Computed values

When cubic barium stannate (Pm-3m) is calculated with HSE06@PBE, the computed electronic band gap is 2.07 eV. In experiments on it, the band gap is 2.97 eV (cubic perovskite, single crystal, 300 K, STEM-EELS).